DFT (PBEsol) gives MoIr5Pt3 (R-3m) a volume of 14.5 Å3/atom. DFT (r2SCAN) gives CoAl₆ (Cmcm, orthorhombic) a volume of 14.7 Å3/atom. DFT (r2SCAN) gives L12-ordered Pt₃Cu a volume of 14.4 Å3/atom. DFT (r2SCAN) predicts that KLaVO₄ (P4/nmm, tetragonal) has a volume of 13.8 Å3/atom. hybrid DFT (HSE06) predicts that Ca3V12O29(BO3) (P1) has a volume of 13.6 Å3/atom. DFT (PBEsol) gives Hf3Ti2C (P63/mmc) a volume of 17.1 Å3/atom. DFT (r2SCAN) predicts that V₁₃S₁₆ (P-1, triclinic) has a volume of 16.5 Å3/atom. DFT (r2SCAN) gives YIr3 (P63/mmc) a volume of 17.5 Å3/atom. DFT (r2SCAN) predicts that Cu2MgGeSe4 (Pmn21) has a volume of 22.6 Å3/atom. r2SCAN+U gives CsCu₃Co₄Ge₂O₁₂ (C2/m, monoclinic) a volume of 12.2 Å3/atom. DFT (r2SCAN) gives ordered PtIn₀.₇₅Ga₀.₂₅ (P2₁/m, monoclinic) a volume of 19.3 Å3/atom. r2SCAN+rVV10 predicts that orthorhombic Pb₂MgWO₆ has a volume of 12.8 Å3/atom. Measurements on it find a volume of 12.88 Å³/atom (diffraction). DFT (r2SCAN) gives Y2(CN2)3 (R-3c) a volume of 16.3 Å3/atom. hybrid DFT (HSE06) gives wurtsalt ZnZrN₂ a volume of 12.2 Å3/atom. DFT (r2SCAN) gives frohbergite (FeTe₂) a volume of 21.2 Å3/atom. Measurements on it find a volume of 21.44 Å³/atom (diffraction). DFT (r2SCAN) predicts that Pr2Ni2Pb (Cmmm) has a volume of 23.0 Å3/atom. r2SCAN+rVV10 predicts that Li₂BiTaO₆ (Pc, monoclinic) has a volume of 10.9 Å3/atom. r2SCAN+rVV10 gives BiOCl (R-3m) a volume of 21.2 Å3/atom. When BiOCl (P4/nmm) is measured, the volume is 18.59 Å³/atom (diffraction). DFT (r2SCAN) gives Ti₉C₈As₂ (P-3m1, trigonal) a volume of 12.0 Å3/atom. r2SCAN+rVV10 predicts that Li₂GeSe₂S (Cmc2₁, orthorhombic) has a volume of 22.3 Å3/atom. DFT (r2SCAN) predicts that VSiN₃ (P-3m1, trigonal) has a volume of 10.9 Å3/atom. DFT (r2SCAN) gives Cu₃WAsSe₃ (R3m, rhombohedral) a volume of 21.9 Å3/atom. DFT (r2SCAN) predicts that Na3TlLa4Se8 (R-3m) has a volume of 29.9 Å3/atom. DFT (r2SCAN) predicts that Hf (P-62m, hexagonal) has a volume of 22.5 Å3/atom. When Hf (P63/mmc) is measured, the volume is 22.38 Å³/atom (diffraction). DFT (r2SCAN) predicts that Nb₂CSe₂ (P-3m1, trigonal) has a volume of 18.0 Å3/atom. r2SCAN+rVV10 gives MgTiN₂ (P6₃/mmc, hexagonal) a volume of 9.7 Å3/atom. DFT (r2SCAN) gives Hf₄In₃C₂ (P6₃/mmc, hexagonal) a volume of 18.6 Å3/atom. DFT (r2SCAN) gives NaAg2MgZnGa3S8 (P2) a volume of 21.9 Å3/atom. DFT (r2SCAN) gives VO₂(M1) (P2₁/c, monoclinic) a volume of 9.7 Å3/atom. When it is measured, the volume is 9.79 Å³/atom (diffraction). DFT (r2SCAN) predicts that Hf₂(CN₂)N₂ (P-3m1, trigonal) has a volume of 12.3 Å3/atom. DFT (r2SCAN) predicts that LaRu₂C₂ (Fddd, orthorhombic) has a volume of 14.1 Å3/atom. DFT (r2SCAN) gives Ir4Sb3Te5 (R3) a volume of 22.4 Å3/atom.